DFT results

We ran DFT-PBEsol on Zn$_{7}$S$_{5}$Se$_{2}$ in I$\bar{4}$m2 ([001]–[100] shear strain: +2.25%) and found that its mean distance to the closest neighbouring atom is 2.338 Å, its smallest first-neighbour distance of selenium is 2.409 Å and its maximum first-shell bond length around selenium is 2.427 Å.
When a two-dimensional crystal of ordered Sn$_{0.5}$Ge$_{0.5}$HfO$_{3}$ (biaxial strain ε$_{∥}$ = +0.5%) is calculated with DFT-PBEsol (remark: doubtful), the ionization potential (IP) is 5.88 eV.
We ran PBE0 on ordered In$_{0.5}$Ga$_{0.5}$Se in P$\bar{6}$m2 and found that its computed VBM–CBM gap is 1.96 eV.
We ran PBE+D3(BJ) on ordered W$_{0.5}$Mo$_{0.5}$SeTe in Imm2 (ε_[001] = +3%, uniaxial) and found that its average volume per atom is 22.5 Å³/atom.
We ran DFT-PBEsol on RuCoNiAl$_{6}$ in P$\bar{3}$m1 (-1% (0001) biaxial strain) and found that its ε$_{zz}$ (z normal to the (0001) plane) is 1.080 %.
When ZrVSi2 in P21/m is calculated with PET-MAD-S 1.6 (machine-learned potential), the G$_{H}$ is 99.35 GPa and the Hill-averaged Young's modulus is 244.3 GPa.
When ordered SnS$_{0.5}$Se$_{0.5}$ in Pmm2 is calculated with DFT-PBE, the average volume per atom is 26.9 Å³/atom.
We ran PBE+D3(BJ) on InTe in P6$_{3}$/mmc (-2.4% (0001) biaxial strain) and found that its ε$_{zz}$ (z normal to the (0001) plane) is 1.321 %.
When Cd$_{3}$SSe$_{2}$ in I$\bar{4}$m2 is calculated with DFT-PBEsol (remark: without LO-TO splitting), the highest phonon wavenumber at q = 0 (without LO–TO splitting) is 258 cm^-1.
When Ca2TiSiO6 in P4/mmm (+0.5% uniaxial strain along [110]) is calculated with DFT-PBEsol, the elastic strain energy is 0.213 meV atom⁻¹ and the uniaxial tensile stress (negative in compression) is 1.634 GPa.
When hexagonal close-packed Tc is calculated with DFT-PBEsol, the average volume per atom is 14.0 Å³/atom. In experiments on Tc (P63/mmc), the volume is 14.30 Å³/atom (diffraction).
We ran GFN1-xTB (tight binding) on B$_{2}$NP in R3m ((0001) in-plane biaxial strain of +1.5%, no out-of-plane cell relaxation) and found that its elastic strain energy is 6.071 meV atom⁻¹ and its average in-plane stress (tensile positive) is 7.134 GPa.
When SrCa$_{2}$F$_{6}$ in P$\bar{3}$m1 is calculated with PET-MAD-S 1.6 (machine-learned potential), the formation enthalpy is -4.26 eV atom⁻¹.
When Sc$_{2}$Al$_{3}$BN$_{6}$ in P3m1 is calculated with DFT-PBE, the direction-averaged hole mass m$_{h}$ (harmonic mean) is 1.364 m₀.
When Ag$_{2}$CoAl in P4/mmm (at a pressure of 4 GPa) is calculated with DFT-PBEsol (remark: doubtful), the DOS within ~0.2 eV of E$_{F}$ is 0.568 states/eV per atom.
When MoSeTe in R3m ([1$\bar{1}$00]–[11$\bar{2}$0] shear strain: +2.25%) is calculated with vdW-DF2, the lowest optical phonon frequency at Γ (imaginary shown as negative) is 120.7 cm^-1.